First-principles data

Within GW (G0W0 from r2SCAN), Bi2O10Te3 [C2/c] is found to have a calculated E_g of 4.98 eV.
Within DFT-HSE06, orthorhombic iron disilicide is found to have a calculated E_g of 1.60 eV. Measurements on it find a band gap of 0.85 eV (β, direct, approximate).
Within DFT-HSE06, As2Mn2Ra [I4/mmm] is found to have a calculated E_g of 1.14 eV.
rock salt boron monophosphide was studied in DFT-r2SCAN, where its calculated E_g equals 0.00 eV. As measured, BP (F-43m) has a band gap of 2.0 eV (300 K).
Bi4Ti3O12 [I4/mmm] was studied in DFT-HSE06, where its calculated E_g equals 2.84 eV. Measurements on Bi4Ti3O12 (phase not stated) find a band gap of 2.9 eV.
Ba10Cu15Gd4O35Y [Pmmm] was studied in DFT-HSE06, where its calculated E_g equals 0.00 eV.
Within DFT-HSE06, Ca2P2S6 [P2_1/c] is found to have a calculated E_g of 4.19 eV.
ordered In0.5Al0.5Sb [P-4m2] was studied in GW (G0W0 from r2SCAN), where its calculated E_g equals 1.32 eV.
Within TASK, cubic BaZrO3 [Pm-3m] is found to have a calculated E_g of 4.45 eV. Experimentally, BaZrO3 (Pm-3m) has a band gap of 5.0 eV (perovskite, powder, optical spectroscopy).
orthorhombic CsCu5S3 was studied in DFT-HSE06, where its calculated E_g equals 1.24 eV. As measured, CsCu5S3 (Pmma) has a band gap of 1.41 eV (UV-vis diffuse reflectance).
Within DD-r2SCANH with spin-orbit coupling, NbO5V [Pnma] is found to have a calculated E_g of 3.94 eV.
Within HSE06+D3, Ge3LiSbTe5 [R3m] is found to have a calculated E_g of 0.76 eV.